r2SCAN meta-GGA gives Sr2TeF2 (I4/mmm) a shear modulus of 27 GPa and a Young's modulus of 68 GPa.
r2SCAN meta-GGA gives Cs2Sn2O3 (I2_13) a shear modulus of 14 GPa and a Young's modulus of 34 GPa.
r2SCAN meta-GGA gives Ta6Ni9Pt2CuCd2 (P4mm) a shear modulus of 49 GPa and a Young's modulus of 133 GPa.
r²SCAN+rVV10 predicts that Nb2Mo2O11 (C2/m) has a shear modulus of 51 GPa and a Young's modulus of 127 GPa.
r2SCAN meta-GGA gives GdBiO3 (Ama2) a shear modulus of 29 GPa and a Young's modulus of 75 GPa.
r2SCAN meta-GGA predicts that Be2Si2AsP3 (C2) has a shear modulus of 73 GPa and a Young's modulus of 175 GPa.
r2SCAN meta-GGA predicts that Tl4CdO3 (R-3m) has a shear modulus of 13 GPa and a Young's modulus of 33 GPa.
r²SCAN+U+rVV10 predicts that CuMgTeSe3O10 (P-1) has a shear modulus of 18 GPa and a Young's modulus of 46 GPa.
r2SCAN meta-GGA gives SrIn2S4 (Cccm) a shear modulus of 20 GPa and a Young's modulus of 52 GPa.
r2SCAN meta-GGA predicts that zirconium(IV) nitride (I4_132) has a shear modulus of 102 GPa and a Young's modulus of 259 GPa. In the lab, Zr3N4 (Pnma) shows a Young's modulus of 171.5 GPa (film, mean of five paired hardness and modulus readings).
r2SCAN meta-GGA predicts that TiNiRh2 (Cmcm) has a shear modulus of 77 GPa and a Young's modulus of 208 GPa.
r²SCAN+U gives RaCuO2 (P4_2/mmc) a shear modulus of 48 GPa and a Young's modulus of 125 GPa.